Compound & Space group & Case & Functional & Remark & Result & experiment \\
\hline
2H-gallium arsenide & - & at T = 300 K & r2SCAN meta-GGA & - & wavenumber below which vibrational modes carry 50% of the heat current 63 cm⁻¹; wavenumber below which vibrational modes carry 90% of the heat current 130 cm⁻¹ & - \\
GaMoSbO6 & P4_2nm, tetragonal & - & r2SCAN meta-GGA & - & energy above the ground-state hull 60 meV per atom; cohesive energy 4.97 eV per atom; density 6.42 g/cc; SOC-corrected formation energy -1.847 eV per atom & - \\
TlTbTe2 & R-3m, rhombohedral & - & r²SCAN+rVV10 & - & average on-site IFC (Tl) 25 N/m; average on-site IFC (Tb) 94 N/m; average on-site IFC (Te) 73 N/m & - \\
As & Cmce & - & r²SCAN+rVV10 & without LO-TO splitting & highest-frequency Γ mode without LO–TO splitting 269 cm⁻¹ & highest zone-centre phonon 258 cm⁻¹ (orthorhombic, black phosphorus type, Raman spectroscopy) \\
Zn5Te4S & Imm2, orthorhombic & hole carriers & r²SCAN+SOC & - & S at carrier concentration 1e+18 cm⁻³ and T = 300 K 430 μV/K; S at carrier concentration 1e+19 cm⁻³ and T = 300 K 243 μV/K; S at carrier concentration 1e+20 cm⁻³ and T = 300 K 85 μV/K; S at carrier concentration 1e+21 cm⁻³ and T = 300 K 26 μV/K & - \\
Ni3Cu & P4/mmm & - & r2SCAN meta-GGA & - & Ni-projected ⟨ωph⟩ 210 cm⁻¹; Cu-projected ⟨ωph⟩ 190 cm⁻¹ & - \\
discandium carbide & P-3m1, trigonal & - & r2SCAN meta-GGA & - & nearest-neighbour Sc–C distance 2.28 angstrom & - \\
SrCaF4 & I4_1/amd, tetragonal & - & r2SCAN meta-GGA & - & average on-site IFC (Sr) 152 N/m; average on-site IFC (Ca) 122 N/m; average on-site IFC (F) 82 N/m & - \\
AgTiVO5 & C2/c, monoclinic & - & r2SCAN meta-GGA & has imaginary modes & wavenumber of the most imaginary phonon mode -206 cm⁻¹; highest phonon frequency ω_max 940 cm⁻¹ & - \\
Zn2SnSiN4 & Pmn2_1, orthorhombic & at T = 300 K & r2SCAN meta-GGA & - & third-order anharmonic force in classically sampled thermal configurations as a percent of the harmonic force 14; Γ_4ph as a percentage of Γ_total for heat-carrying phonons 4; coherence contribution to lattice thermal conductivity in percent 0.00 & - \\
LiOH·H2O & C2/m, monoclinic & - & r²SCAN+rVV10 & - & energy above the ground-state hull 0.0 meV per atom; cohesive energy 3.78 eV per atom; density 1.59 g/cc & density 1.51 g/cm³ (293 K) \\
Ag2ZnSiTe4 & I-42m, tetragonal & - & r²SCAN+rVV10 & - & V/N 29 Å³/atom & - \\
AgInSeS & Cc, monoclinic & - & r²SCAN and r²SCAN+rVV10 & - & maximum polar LO phonon wavenumber 336 cm⁻¹ & - \\
hafnium disulfide & R-3m, rhombohedral & - & HSE06 hybrid DFT & - & optical dielectric constant 6.65; index of refraction (n) 2.58; optical birefringence 0.736; normal-incidence reflectance below the band gap 0.195; clamped-ion polarisability 10.7 Å³ per formula unit & HfS2 (CdI2 type, P-3m1): electronic permittivity 5.3 (in the basal plane, 298 K, infrared reflectance); HfS2 (P-3m1): refractive index 2.49 \\
LaSiTe3 & P2_1/c, monoclinic & - & r²SCAN and r²SCAN+rVV10 & - & maximum polar LO phonon wavenumber 386 cm⁻¹ & - \\
Ca2MoO5 & C2, monoclinic & - & r2SCAN meta-GGA & - & optical dielectric constant 3.54; ε0 − ε∞ 6.12; index of refraction (n) 1.88; optical birefringence 0.138; normal-incidence reflectance below the band gap 0.094; clamped-ion polarisability 13.2 Å³ per formula unit & - \\